PET-MAD-S 1.6 (machine-learned potential) run on Pt2Ru5 [Immm] finished: volume = 14.0 Å³ per atom
PBEsol run on Al3Sc2La [P4/mmm] finished: volume = 21.2 Å³ per atom
r2SCAN+rVV10 run on CoPS3 [C2/m] finished: volume = 17.4 Å³ per atom
PET-MAD-S 1.6 (machine-learned potential) run on Sn2Hg4SiGeAs8 [Amm2] finished: volume = 26.6 Å³ per atom
r²SCAN run on LaRh2P2 [I4/mmm] finished: volume = 17.0 Å³ per atom
PET-MAD-S 1.6 (machine-learned potential) run on Pb3STe2 [C2/m] finished: volume = 32.3 Å³ per atom
PBEsol run on BaPb2 [Pnma] finished: volume = 35.6 Å³ per atom
r²SCAN run on GaZn2SrGe [Fmm2] finished: volume = 20.0 Å³ per atom
PBEsol run on PdAg8 [I4/mmm] finished: volume = 16.4 Å³ per atom
PBEsol run on HfSb2 [I4/mcm] finished: volume = 23.1 Å³ per atom; vs measured: HfSb2 (Pnnm): volume = 24.00 Å³/atom (diffraction)
PBEsol run on RhNb [P4/mmm] finished: volume = 15.3 Å³ per atom; vs measured: volume = 15.38 Å³/atom (diffraction)
r²SCAN run on NbTaNaKS6 [P1] finished: volume = 23.3 Å³ per atom
PBEsol run on Mg2Au2Ag [P4/mbm] finished: volume = 18.1 Å³ per atom
PBEsol run on CoFeMn2 [I-4m2] (remark: doubtful) finished: volume = 10.4 Å³ per atom
PET-OMat-S (machine-learned potential) run on La8P3NS3 [R-3m] finished: volume = 27.3 Å³ per atom
PBEsol run on La3N2S [P-3m1] finished: volume = 20.1 Å³ per atom
r²SCAN run on PtNbSi2 [P4/nmm] finished: volume = 15.3 Å³ per atom
PBEsol run on InNiCoZr [F-43m] finished: volume = 15.0 Å³ per atom
rVV10 run on Ta2NiSe6 [C2/m] finished: volume = 22.6 Å³ per atom
PET-MAD-S 1.6 (machine-learned potential) run on HfTlSe2Cl [P21/m] finished: volume = 29.1 Å³ per atom
r²SCAN run on Zn2SeTe [I-42m] finished: volume = 25.5 Å³ per atom
rVV10 run on Fe3Mn2Ge3 [R-3m] (remark: doubtful) finished: volume = 12.0 Å³ per atom
MACE-MPA-0 (machine-learned potential) run on Ru3Ni3Co2Ge2Si6 [P1] finished: volume = 12.3 Å³ per atom
PBEsol run on BiSnAu [P3m1] finished: volume = 26.0 Å³ per atom
PBEsol run on Sr5Bi2O2 [P4/mmm] finished: volume = 28.2 Å³ per atom
rev-vdW-DF2 run on TeSe2 [P-3m1] finished: volume = 27.0 Å³ per atom
PET-OMat-S (machine-learned potential) run on Co2SrN2 [I4/mcm] finished: volume = 15.5 Å³ per atom
r²SCAN run on In8Sn3 [C2/m] finished: volume = 26.6 Å³ per atom
HSE06 run on HgCd4S5 [Imm2] finished: volume = 25.6 Å³ per atom
MACE-MPA-0 (machine-learned potential) run on Ni6Pt2CoFe3 [Pm] finished: volume = 12.1 Å³ per atom
PET-OMat-S (machine-learned potential) run on Pd7ScAs2 [I4/mmm] finished: volume = 16.7 Å³ per atom
PET-OMAD-S (machine-learned potential) run on TiTa2W2Mo4 [C2/m] finished: volume = 15.9 Å³ per atom